Task: estimate the r2SCAN result for NpAsTe (#129).
Answer: magnetic moment 1.18 μ_B/atom

Q: What does PBEsol give for a thin (10-10)-oriented layer of La2Pd6Al (slab thickness of about 10 Å, indexed in the ordered cell, La atoms nearest the surface replaced with Ce)?
A: The magnetic moment is 0.11 μ_B/atom.

Q: What does HSE06 give for CaFeNiAs2 (I-4m2) (remark: not the ground state)?
A: The magnetic moment is 0.59 μ_B/atom.
Experimentally, CaFeNiAs2 (alloy, I4/mmm) has a saturation moment per atom of 0.04 μB (1.8 K, SQUID magnetization isotherm).

Task: estimate the rev-vdW-DF2 result for a freestanding sheet of brucite-type H2CoO2 (thickness 1 layer).
Answer: magnetic moment 0.60 μ_B/atom

Q: What does r2SCAN+D3(BJ) give for ZrVSnSe6 (#8)?
A: The magnetic moment is 0.12 μ_B/atom.

Q: What does HISS give for the (010) surface of CrPt5 (#65) (17.5 Å thick film)?
A: The magnetic moment is 0.88 μ_B/atom.

Task: estimate the HSE06+D3(BJ) result for a freestanding sheet of ordered CrTeBr0.5I0.5 (#25) (thickness 1 layer).
Answer: magnetic moment 1.01 μ_B/atom

Q: What does r2SCAN give for the (110) surface of Pd3NiCu2 (#123) (4.1 Å thick film)?
A: The magnetic moment is 0.28 μ_B/atom.

Q: What does r2SCAN give for the (010) surface of BaAgVTe3 (#11) (8.5 Å thick film)?
A: The magnetic moment is 0.33 μ_B/atom.

Task: estimate the r2SCAN result for the (110) surface of TiMnIrSn (#216) (6.5 Å thick film) (remark: doubtful).
Answer: magnetic moment 0.95 μ_B/atom

Task: estimate the HSE06 result for the (10-10) surface of Ti3Pd4In2 (#164) (3.8 Å thick film).
Answer: magnetic moment 0.44 μ_B/atom

Task: estimate the PBEsol result for the (11-20) surface of Ir3Co (#187) (5.4 Å thick film).
Answer: magnetic moment 0.53 μ_B/atom